GGA-PBE run on HfO2 (Pca21) finished: average volume per atom = 11 Å³ per atom; vs expt.: HfO2 (P21/c): volume = 11.53 Å³/atom (diffraction)